Calculated properties

Ge1 Mn2 Se4 [Cmmm, #65] by hybrid DFT (HSE06) (remark: not the ground state) -> V/N 22.4 Å³ per atom [measured: Ge1 Mn2 Se4 (Pnma): volume = 23.35 Å³/atom (diffraction)]
aluminium nitride, -0.5% uniaxial strain along [0001] by HSE06+BSE -> real part of the complex refractive index at 589 nm with excitonic effects 2.206 [measured: unstrained AlN (P63mc): refractive index = 2.15 (at 413.3 nm)]